According to GGA-PBE, GaAlSb2 (P3m1) has a volume of 30 Å³/atom.
According to PET-MAD-S 1.6+D3(BJ) (machine-learned potential), AlIn7P6As2 (C2) has a shear modulus (Hill average) of 30.69 GPa, a Young's modulus (Hill average) of 79.69 GPa, a highest zone-centre vibration of the computed cell of 408.1 cm⁻¹ and an energy of mixing from In4P3As and Al4P3As in the I212121 structure of 3.379 meV/atom.
At the GGA-PBE level, the B_N defect (next to 4 Hf and 2 Ti) in HfTiN (Cmmm) (on 1 of 8 sublattice sites) shows a density of states within about 0.4 eV of the Fermi level of 0.514 states/eV per atom.
According to GGA-PBE, the neutral Se_S defect (site 1 of 3) in Pt3TeS3Se2 (Cm) (27-atom simulation cell) (remark: doubtful) has a density of states within about 0.4 eV of the Fermi level of 0.233 states/eV per atom.
According to PET-OMAD-S (machine-learned potential), hcp Sc (P6_3/mmc) has a volume of 24 Å³/atom. Measurements on it find a volume of 24.81 Å³/atom (diffraction).
According to GGA-PBEsol, the Cs_Rb defect in RbZn4As3 (P4/mmm) (on 1 of 4 sublattice sites) has a substitution energy of -0.1 eV.
At the GGA-PBEsol level, the (0001) C40 NbSi2 surface (6.6 Å thick film) shows a work function of 4.1 eV. In the lab, NbSi2 (P6222) shows a work function of 4.34 eV.
According to r²SCAN, the Al_Ti defect (site 4 of 4) in TiO2 (C2) (with 25% aluminum) has a net spin moment of the cell of 1 μB and a largest spin moment on one atom of 0.419 μB.
According to r²SCAN, the (001) Zn2C surface (P4_2/mnm) (6.6 Å thick film) has a work function of 5.1 eV.
According to GGA-PBEsol, the (10-10) surface of MnBi (P63/mmc) (14.9 Å film) has a density of states within about 0.2 eV of the Fermi level of 0.491 states/eV per atom, a spin polarisation near the Fermi level of -9.84 % and a largest spin moment on one atom of 3.686 μB.
At the GGA-PBEsol level, the (0001) surface of α-Ti (P63/mmc) (18.3 Å film) shows a work function of 4.5 eV. As measured, it has a work function of 4.45 eV (hcp, (0001) face).
According to PBE+D3(BJ), a vanadium substitutional on Mo (next to 2 S and 4 Se) in MoSSe (Cm) (on 1 of 8 sublattice sites) (remark: doubtful) has a net spin moment of the cell of 0.100 μB and a largest spin moment on one atom of 0.034 μB.
According to revPBE, the Pb_Al defect (site 1 of 4) in TaTiAl8 (P2/m) (on 1 of 32 sublattice sites) has a density of states within about 0.4 eV of the Fermi level of 0.525 states/eV per atom.
At the r²SCAN level, the (100) TaNb3N4 surface (Imm2) (7.4 Å thick film) shows a work function of 4.0 eV.
At the GGA-PBE level, Hg3Zn3Te5Se (P31m) shows a volume of 32 Å³/atom.
According to PBE+D3(BJ), a nanosheet of hexagonal GaTe (1L) has an ionization energy of 5.3 eV. Experimentally, GaTe (C2/m) has an ionisation energy of 4.95 eV.
According to GGA-PBE, Na4MgTe2Cl2 (I4/mmm) has a lowest optical phonon at the zone centre (negative if imaginary) of 10.75 cm⁻¹.
According to GGA-PBEsol, the (110) WGeSi surface (P4/mmm) (9.2 Å thick film) has a work function of 4.5 eV.
At the GGA-PBE level, CuSnO2 (P4/nmm) shows a density of states within about 0.2 eV of the Fermi level of 0.302 states/eV per atom.
According to PET-OMat-S (machine-learned potential), the (110) surface of B2 NiAl (Pm-3m) (18.2 Å film) has a surface energy of 1.6 J/m2.
At the optB88-vdW level, the (110) tetragonal WSi2 surface (11.3 Å thick film) shows a density of states within about 0.2 eV of the Fermi level of 0.465 states/eV per atom.
At the AM05 level, the (11-20) wurtzite AlP surface (P6_3mc) (5.8 Å thick film) shows an ionization energy of 5.6 eV.
At the PET-OMAD-S (machine-learned potential) level, the Mo_Nb defect in Zr2NbC2N (P-3m1) (on 1 of 4 sublattice sites) shows a substitution energy of 1.4 eV.
According to DFT-LDA, a nanosheet of α-SnSe (3-layer-thick film) has a theoretical smallest direct gap of 0.930 eV. Measurements on bulk SnSe (Pnma) find a smallest direct gap of 1.3 eV (bulk).
According to r²SCAN, the (10-10) surface of Mo3CrN4 (P-3m1) (4.9 Å film) (remark: doubtful) has a density of states within about 0.2 eV of the Fermi level of 0.500 states/eV per atom.
At the PBE+D3(BJ) level, a nanosheet of TiSeTe (R3m) (5-layer-thick film) shows a work function of 5.3 eV.
According to PBE+D3(BJ), the (010) InGa3P4 surface (Cm) (3.9 Å thick film) has a theoretical smallest direct gap of 2.056 eV.
At the GGA-PBEsol level, W substituting for Hf in HfZr3C4 (Pm-3m) (1 in 4) shows a substitution energy of 1.8 eV.
According to GGA-PBEsol, the (11-20) Si2GeSn surface (R3m) (H-capped slab of thickness 4.1 Å) has a distance between the film's outermost nuclei other than H of 2.172 Å and a shortest distance between two atoms other than H of 2.346 Å.
According to PET-OMat-S (machine-learned potential), Ta4NbMo3C6 (Pm) has a shear modulus (Hill average) of 124.9 GPa, a Young's modulus (Hill average) of 324.8 GPa, a highest zone-centre vibration of the computed cell of 688.5 cm⁻¹ and an energy of mixing from Ta2Nb2C3 and Ta2Mo2C3 in the R3m structure of -33.38 meV/atom.
According to r²SCAN, RuAl2 (I4/mmm) has a lattice constant a of 3.123 Å and a lattice constant c of 8.434 Å.
According to GGA-PBE, the (001) surface of CuSe2 (Pa-3) (6.0 Å film) has a density of states within about 0.2 eV of the Fermi level of 0.824 states/eV per atom.